Calculated properties

When TiNb (Pmmn) is calculated with HISS, the calculated band gap Eg is 0.00 eV.
We ran SG4 on La2AgAuO4 (No. 3) (superlattice period 2 + 2) and found that its calculated band gap Eg is 1.55 eV.
When TaRh (No. 51) is calculated with r2SCAN+rVV10, the calculated band gap Eg is 0.00 eV. When TaRh (phase not stated) is measured, the band gap is 0 eV (a metal, no gap).
We ran HSE06 on SrMgO4 (No. 5) and found that its calculated band gap Eg is 4.98 eV.
We ran HSE06 on K2BiSbS2Te2 (No. 6) (superlattice period 3 + 3) and found that its calculated band gap Eg is 1.40 eV.
We ran B1WC on Mg2Cd2Hg2S4TeSe (No. 8) (superlattice period 1 + 1) and found that its calculated band gap Eg is 1.54 eV.
When ordered Si0.5Ge0.5O2 (No. 17) (superlattice period 4 + 4) is calculated with LAK, the calculated band gap Eg is 4.84 eV.
When B2 MgY (Pm-3m) is calculated with WC, the calculated band gap Eg is 0.00 eV.
We ran optB88-vdW on In2AlGaN2As2 (No. 6) (superlattice period 1 + 1) and found that its calculated band gap Eg is 0.00 eV.
We ran HSE06 on Pd2AlCu (No. 51) (superlattice period 4 + 4) and found that its calculated band gap Eg is 0.00 eV.
When ZnCd5SeSTe4 (No. 156) (superlattice period 2 + 2) is calculated with SCAN+rVV10, the calculated band gap Eg is 0.54 eV.
When hcp Ta (No. 194) is calculated with vdW-DF3-opt1, the calculated band gap Eg is 0.00 eV. Experiment gives Ta (Im-3m) a band gap of 0 eV (a metal, no gap).
When LuVCo4 (No. 216) is calculated with PBEsol+SOC (remark: doubtful), the calculated band gap Eg is 0.00 eV.
We ran HSE06 on UCo4Sn (F-43m) and found that its calculated band gap Eg is 0.00 eV.
We ran LDA on Ti2Co4IrPt (P4/mmm) (1 + 1 superlattice) and found that its calculated band gap Eg is 0.00 eV.
We ran HISS on a sheet of CrSCl (bilayer, 0° twist, Cl atop Cr) and found that its calculated band gap Eg is 2.79 eV.
When B2 Mo0.5W0.5 (No. 221) (superlattice period 1 + 1) is calculated with PBEsol, the calculated band gap Eg is 0.00 eV.
When AlB2-type NbB2 (No. 191) is calculated with r2SCAN, the calculated band gap Eg is 0.00 eV. Measurements on it find a band gap of 0 eV (a metal, no gap).
When TaTeSe3 (No. 40) is calculated with HSE12, the calculated band gap Eg is 0.00 eV.
We ran mTASK on NaAgCu2Zr2S6 (Amm2) (1 + 1 superlattice) and found that its calculated band gap Eg is 1.20 eV.
When MgYCuAsP (No. 156) (superlattice period 2 + 2) is calculated with HSE12s, the calculated band gap Eg is 0.64 eV.
We ran DD-RSH-CAM on Cs2BiSbTe4 (Pm) (2 + 2 superlattice) (remark: doubtful: the step to a band edge, which was taken from another method's bands, may not hold here) and found that its calculated band gap Eg is 1.19 eV.
When a sheet of GeP is calculated with HISS, the calculated band gap Eg is 2.34 eV.
We ran HSE06 on FrCsPtH2 (No. 107) (superlattice period 3 + 3) and found that its calculated band gap Eg is 2.08 eV.